tetragonal NaLiRaSnSe4 (I-4, tetragonal), uniaxially strained by +3.6% along [001] by r²SCAN -> average volume per atom 30.1 Å³/atom
tetragonal LuBi2O4Cl (P4/mmm, tetragonal), with the lattice vectors of SmBi2O4Cl by PBEsol+D3(BJ)+U -> calculated E_gap 1.02 eV
orthorhombic CdIn2SiAs2P2 (Fmm2, orthorhombic) by PET-OMAD-S (machine-learned potential) -> bulk elastic modulus 65 GPa
monoclinic Al6SbAs5 (Cm, monoclinic) by HSE -> average volume per atom 24.7 Å³/atom
tetragonal Mg3Zr (P4/mmm, tetragonal) by GGA-PBEsol -> bulk elastic modulus 53 GPa
TiMo3CN3 (Pm-3m) by rMS-RPBEl -> near-Fermi-level density of states (DOS, window half-width ≈ 0.2 eV) 0.571 states/eV per atom
Sb2B3P4As (R3m) by PET-MAD-S 1.6 (machine-learned potential) -> E_form 0.09 eV atom⁻¹
monoclinic Ba2CuNiO4 (C2/m, monoclinic) by PBEsol+SOC -> maximum local spin moment 0.464 Bohr magnetons, maximum absolute local orbital moment 0.017 Bohr magnetons
trigonal germanium monosulfide (P3m1, trigonal), -1% isotropic strain within the (0001) plane by DFT-LDA (remark: doubtful: it relaxed to a cell whose proportions differ from the given one's by over 8%) -> average volume per atom 20.4 Å³/atom; vs experimental value: unstrained GeS (Pnma): volume 20.48 Å³/atom (diffraction)
orthorhombic TiMo (Imma, orthorhombic) by r²SCAN -> electrical resistivity at 300 K 30.1 μΩ cm
orthorhombic YNiAg (Cmcm, orthorhombic) by PET-OMat-S (machine-learned potential) -> lowest Γ-point phonon frequency excluding acoustic modes (imaginary reported as negative) 84.23 cm^-1
Ru2NiAl3 (P4/mmm), on the lattice of Ru2RhAl3 by PET-OMat-S (machine-learned potential) -> lowest Γ-point phonon frequency excluding acoustic modes (imaginary reported as negative) 115.7 cm^-1